DFT results

beta-BiI by r2SCAN+rVV10 -> theoretical band gap 0.99 eV [experiment: band gap = 0.09 eV (ARPES)]
tetragonal intermetallic Zr2FePd [P4/mmm, tetragonal] by r2SCAN meta-GGA -> theoretical band gap 0.00 eV
TlRuH2F8 [C2/m] by HSE06 hybrid DFT -> theoretical band gap 2.70 eV
tetragonal GaGeMoO6 [P4_2nm, tetragonal] by HSE06 hybrid DFT -> theoretical band gap 2.41 eV
monoclinic Cs2TeSe4 [C2/m, monoclinic] by HSE06 hybrid DFT -> theoretical band gap 1.66 eV
trigonal Cs3Ag2CdBr9 (cesium silver cadmium bromide) [P-3m1, trigonal] by HSE06 hybrid DFT -> theoretical band gap 0.00 eV
monoclinic AgCu3F9 (silver copper fluoride) [P2_1/m, monoclinic] by r2SCAN meta-GGA -> theoretical band gap 0.00 eV
orthorhombic RbBaMnO4 (rubidium barium manganese oxide) [Pnma, orthorhombic] by HSE06 hybrid DFT -> theoretical band gap 3.50 eV
orthorhombic LiHgZn2F8 (lithium mercury zinc fluoride) [Cmmm, orthorhombic] by HSE06 hybrid DFT -> theoretical band gap 1.39 eV
Sr2CuSi2O7 [P-421m] by HSE06 hybrid DFT -> theoretical band gap 3.95 eV
triclinic ReTcS4 (rhenium technetium sulfide) [P-1, triclinic] by HSE06 hybrid DFT -> theoretical band gap 1.55 eV
TiTa3Nb2 [Cmmm] by r2SCAN meta-GGA -> theoretical band gap 0.00 eV
monoclinic C4H14ClErO9 [C2/c, monoclinic] by HSE06 hybrid DFT (remark: 4f levels left out) -> theoretical band gap 6.95 eV
tetragonal Rb4RhO4 (rubidium rhodium oxide) [I4/m, tetragonal] by HSE06 hybrid DFT -> theoretical band gap 2.52 eV
trigonal SrCa2Sb2 (strontium calcium antimonide) [P-3m1, trigonal] by HSE06 hybrid DFT -> theoretical band gap 1.73 eV
cubic ScRuRhGe (scandium ruthenium rhodium germanide) [F-43m, cubic] by HSE06 hybrid DFT -> theoretical band gap 0.00 eV
C11H12O5 [P1] by HSE06 hybrid DFT -> theoretical band gap 4.59 eV
tetragonal BaSr4Mo5O15 (barium strontium molybdenum oxide) [P4/mmm, tetragonal] by HSE06 hybrid DFT -> theoretical band gap 0.00 eV
trigonal KBiMo2O8 (potassium bismuth molybdenum oxide) [P-3m1, trigonal] by HSE06 hybrid DFT -> theoretical band gap 4.57 eV
trigonal Rb3NaCu2F9 (rubidium sodium copper fluoride) [P-3m1, trigonal] by r2SCAN meta-GGA -> theoretical band gap 0.58 eV
monoclinic ScZr2NbC4 (scandium zirconium niobium carbide) [P2/m, monoclinic] by HSE06 hybrid DFT -> theoretical band gap 0.00 eV
FeGa2S4 [I-4] by HSE06 hybrid DFT -> theoretical band gap 2.96 eV
orthorhombic PuOCl2 [Immm, orthorhombic] by r2SCAN+rVV10 -> theoretical band gap 0.62 eV
monoclinic Y6Pt2Te3S [C2/m, monoclinic] by HSE06 hybrid DFT -> theoretical band gap 0.00 eV
NaSr4B3N6 [Im-3m] by HSE06 hybrid DFT -> theoretical band gap 3.11 eV
Na2Au2P2S6 [C2] by HSE06 hybrid DFT -> theoretical band gap 2.72 eV
triclinic C20H14Br4N6O6 [P-1, triclinic] by HSE06 hybrid DFT -> theoretical band gap 2.98 eV
monoclinic Ni2InS3 (nickel indium sulfide) [Pc, monoclinic] by HSE06 hybrid DFT -> theoretical band gap 0.08 eV
NaBiCd2Cl8 [P2/m] by HSE06 hybrid DFT -> theoretical band gap 4.00 eV
tetragonal intermetallic AgAl8 [I4/mmm, tetragonal] by r2SCAN meta-GGA -> theoretical band gap 0.00 eV
tetragonal Ca2Pt4ZnGe3 (calcium platinum zinc germanide) [P-4m2, tetragonal] by r2SCAN meta-GGA -> theoretical band gap 0.00 eV
tetragonal FePt5Sb (iron platinum antimonide) [P4/mmm, tetragonal] by r2SCAN meta-GGA -> theoretical band gap 0.00 eV